Calculated properties

Crystal & Space group & Functional & Remark & Result & measured \\
\hline
LiNd(SeO$_4$)$_2$ & #2 & HSE06 & 4f levels left out & computed minimum direct band gap 5.81 eV & - \\
ordered MgTe$_{0.25}$Se$_{0.75}$ & #166 & r²SCANh & - & computed minimum direct band gap 2.49 eV; computed E$_g$ (with SOC) 1.19 eV; theoretical density 4.40 g/cm³; energy relative to competing phases 52 meV atom⁻¹ & - \\
Al2SbP & I-42d & HSE06 & - & computed minimum direct band gap 1.81 eV; computed E$_g$ (with SOC) 1.71 eV & - \\
CaAl$_2$S$_4$ & #164 & HSE06 & - & computed minimum direct band gap 2.73 eV & CaAl2S4 (Fddd): band gap = 4.83 eV (single crystal, 13 K, optical absorption) \\
Rb$_2$Sr(SeO$_3$)$_2$ & #166 & HSE06 & - & computed minimum direct band gap 5.31 eV; computed E$_g$ (with SOC) 5.14 eV & - \\
RbLuZnSe$_3$ & #63 & HSE06 & - & computed minimum direct band gap 3.14 eV; computed E$_g$ (with SOC) 2.98 eV & - \\
Ag2ZnSiO4 & I-4 & HSE06 & - & computed minimum direct band gap 2.52 eV; computed E$_g$ (with SOC) 2.05 eV; theoretical density 5.92 g/cm³; energy relative to competing phases 13 meV atom⁻¹ & - \\
K$_2$(NO$_2$)(NO$_3$) & #1 & HSE06 & - & computed minimum direct band gap 4.33 eV & - \\
Ag$_2$HgGeTe$_3$S & #8 & HSE06 & - & computed minimum direct band gap 0.73 eV; theoretical density 6.21 g/cm³; energy relative to competing phases 34 meV atom⁻¹ & - \\
Pb$_2$As$_2$S$_5$ & #4 & HSE06 & - & computed minimum direct band gap 2.29 eV & band gap = 1.64 eV (polycrystal) \\
ZrSe$_3$ & #11 & HSE06 & - & computed minimum direct band gap 1.38 eV & - \\
SrAg$_2$SiSe$_4$ & #121 & HSE06 & - & computed minimum direct band gap 1.65 eV & - \\
InGeTe$_3$ & #148 & r2SCAN & - & computed minimum direct band gap 0.95 eV & - \\
In$_2$HfO$_5$ & #62 & PBE0 & - & computed minimum direct band gap 3.89 eV; theoretical density 7.93 g/cm³; energy relative to competing phases 118 meV atom⁻¹ & - \\
Ga3AlO6 & R-3 & HSE06 & - & computed minimum direct band gap 5.42 eV & Al0.5Ga1.5O3 (alloy, monoclinic beta, C2/m): band gap = 5.15 eV (film, XPS energy loss onset) \\
CaSn$_3$Te$_4$ & #166 & HSE06 & - & computed minimum direct band gap 0.68 eV & - \\